r2SCAN gives potassium silver gold hydride (K2AgAuH6) (space group I4/mmm) a Vzz(K) of 0.33 ×10²¹ V/m², a quadrupole asymmetry parameter for potassium of 0.00, a size of the K NMR quadrupolar coupling CQ of 0.478 MHz, a highest pure quadrupole resonance frequency of potassium of 0.239 MHz, a Vzz(Ag) of -33.2 ×10²¹ V/m² and a quadrupole asymmetry parameter for silver of 0.00.
r2SCAN predicts that sodium bismuth neptunium sulfide (Na4BiNp3S8) (space group R-3m) has a hole effective density of states (Nv) at room temperature of 2.3e+20 cm⁻³, an E(VB) − E(VB−1) in the spin channel of the valence-band maximum of 0.00 eV and a splitting between the highest spin-up and highest spin-down valence states of 1.87 eV.
r2SCAN predicts that BaTa2As2 (space group I4/mmm) has a CIELAB lightness L* of 66, a redness (a*) of 4, a CIELAB yellow-blue coordinate b* of -4 and a CIE 1976 a,b chroma of 6.
r2SCAN predicts that barium calcium rhodium oxide (Ba3CaRhO6) (space group R-3c) has a bandgap pressure coefficient αP of -9.1 meV/GPa, a calculated V(dE_g/dV) of 0.94 eV, a calculated change in the smallest direct energy gap per unit volumetric strain of 0.86 eV, a volume dependence of the magnetic moment, ∂ln m/∂ln V of 0.14 and a bulk modulus B of 103 GPa.
r2SCAN+rVV10 predicts that Cd3PCl3 (space group P-3m1) has an average Bader charge of Cd of 0.91 e, an average Bader charge of P of -0.74 e and an average Bader charge of Cl of -0.67 e.
r2SCAN gives the In-Ga-Sn compound InGa2Sn3 (space group Pn-3m) an unscreened intraband plasma energy of 7.34 eV, a lowest bulk plasmon energy of 12.74 eV, a plasmonic figure of merit −ε′/ε″ at 633 nm of 1.2, a solar absorptance of an opaque sample of 19 %, a visible light transmittance of a 10 nm film of 18 % and a mean imaginary part of the interband dielectric function from 800 to 2500 nm of 52.
r2SCAN gives bismuth cadmium neptunium oxide (Bi2CdNpO8) (space group Cmmm) a 6s-projected electron count per Bi site in the occupied bands of 1.5, an occupied Bi 6s band center relative to the Fermi level of -9.00 eV, a 6p-projected electron count per Bi site in the occupied bands of 1.1, an occupied Bi 6p band center relative to the Fermi level of -4.87 eV, a 4d-projected electron count per Cd site in the occupied bands of 9.9 and an occupied Cd 4d band center relative to the Fermi level of -7.31 eV.
r2SCAN gives BaMg(CO3)2 (space group R-3c) an atomic volume of 12.2 Å3/atom. Measurements on BaMg(CO3)2 (R32) find a volume of 12.19 Å³/atom (diffraction).
r2SCAN predicts that strontium copper fluoride (Sr2CuF8) (space group C2/m) has a net spin moment of 0.09 μB per atom.
r2SCAN+rVV10 predicts that GaSeBr (space group Pmn2_1) has a conduction-band effective mass along a of 0.21 m₀, an electron mass parallel to the c-axis of 0.38 m₀ and an electron effective mass along [010] of 0.45 m₀.
r2SCAN+rVV10 gives C18H14N2O2 (space group P-1) a hull distance of 267 meV atom⁻¹, an atomisation energy per atom of 5.22 eV atom⁻¹ and a density ρ of 1.46 g/cm3.
r2SCAN gives Hf4GeP (space group P4/mcc) a 3p-projected electron count per P site in the occupied bands of 3.6 and an occupied P 3p band center relative to the Fermi level of -4.87 eV.